Calculated properties

At the HSE06 level, SbGaO2S [P4mm] shows an atomic volume of 15.4 A^3/atom.
At the OFR2 level, ordered In0.5Ga0.5As [P3m1] (+0.8% biaxial strain in the (10-10) plane) shows an atomic volume of 25.5 A^3/atom.
At the PBEsol level, RhPd3La4 [P-1] (-2% biaxial strain in the (001) plane) shows an atomic volume of 23.7 A^3/atom.
According to HSE06, SnMn3 [Fm-3m] (remark: not the ground state; doubtful) has an atomic volume of 18.1 A^3/atom. When SnMn3 (P63/mmc) is measured, the volume is 15.77 Å³/atom (diffraction).
At the PBEsol level, Ga2Al5P4Bi3 [R3m] shows an atomic volume of 24.8 A^3/atom.
According to PBEsol, In2Cu2MgS5 [P1] (P1 order) has an atomic volume of 21.2 A^3/atom.
At the r2SCAN+rVV10 level, NiAs-type SnIr (at 12 GPa) shows an atomic volume of 18.1 A^3/atom. Experimentally, SnIr (P63/mmc) at ambient pressure has a volume of 19.05 Å³/atom (diffraction).
According to PBEsol, PbSnBeMgP4 [Ama2] has an atomic volume of 22.6 A^3/atom.
At the SevenNet-0 (machine-learned potential) level, Ga3Co2Mn [P4/mmm] (remark: doubtful: it relaxed to a cell whose proportions differ from the given one's by over 8%) shows an atomic volume of 12.4 A^3/atom.
According to PET-OMAD-S (machine-learned potential), Al5Mo [P6322] has an atomic volume of 15.1 A^3/atom. In the lab, it shows a volume of 15.43 Å³/atom (diffraction).
At the r2SCAN level, Ag3InSb2 [Cmcm] shows an atomic volume of 23.5 A^3/atom.
At the r2SCAN level, CdK2SiTe4 [Fmm2] (+0.75% biaxial strain in the (010) plane) shows an atomic volume of 33.8 A^3/atom.
At the SevenNet-l3i5 (machine-learned potential) level, MoWO6 [P4mm] (-1.6% uniaxial strain along [110]) shows an atomic volume of 14.4 A^3/atom.
According to MACE-MPA-0 (machine-learned potential), SmMnGe [P4/nmm] has an atomic volume of 20.5 A^3/atom.
According to r2SCAN, Lu2FeGaC [P4/mmm] has an atomic volume of 16.5 A^3/atom.
According to rev-vdW-DF2, SrSb2O4 [R-3m] has an atomic volume of 18.5 A^3/atom.
According to LDA, GaCo2Hf [Fm-3m] (remark: doubtful) has an atomic volume of 12.8 A^3/atom.
According to r2SCAN, AlAu6 [R-3] has an atomic volume of 17.4 A^3/atom.
According to rev-vdW-DF2, TiSn2Pt2Se10 [P3m1] (+2.4% uniaxial strain along [1-100]) has an atomic volume of 23.3 A^3/atom.
According to r2SCAN+SOC, GaIn5As4Sb2 [P3m1] has an atomic volume of 29.7 A^3/atom.
At the MACE-MPA-0 (machine-learned potential) level, Pb2Cu2LaCa [P-3m1] shows an atomic volume of 24.6 A^3/atom.
At the PET-OMAD-S (machine-learned potential) level, AlScMgTe4 [I-4] shows an atomic volume of 33.0 A^3/atom.
At the PBEsol level, Hg2Zn3Se2STe2 [P1] (Cm order with 54% unlike pairs) shows an atomic volume of 26.2 A^3/atom.
According to r2SCAN, AgLuTe2 [R-3m] has an atomic volume of 28.4 A^3/atom.
According to rev-vdW-DF2, Sb4SSe3Te2 [R3m] has an atomic volume of 28.3 A^3/atom.
According to PBEsol, MgTi2TaO6 [R3] (+0.8% biaxial strain in the (0001) plane) has an atomic volume of 10.6 A^3/atom.
According to MACE-MPA-0 (machine-learned potential), ZnDySi [P-6m2] has an atomic volume of 19.7 A^3/atom.
At the HSE06+D3 level, CH5NO2 [Pc] (at 1 GPa) shows an atomic volume of 8.2 A^3/atom.
At the PET-OMAD-S (machine-learned potential) level, Mo2W [P-1] (at 15 GPa) shows an atomic volume of 14.7 A^3/atom.
According to PBEsol, Ti7Cr6 [R-3m] has an atomic volume of 13.9 A^3/atom.
At the SOGGA level, Co2Lu2LaB2O3 [I4/mmm] shows an atomic volume of 12.0 A^3/atom.
At the PET-MAD-S 1.6 (machine-learned potential) level, ZnAg2SiO4 [Pc] (+1.6% biaxial strain in the (001) plane) shows an atomic volume of 13.2 A^3/atom. Measurements on unstrained ZnAg2SiO4 (Pc) find a volume of 12.98 Å³/atom (diffraction).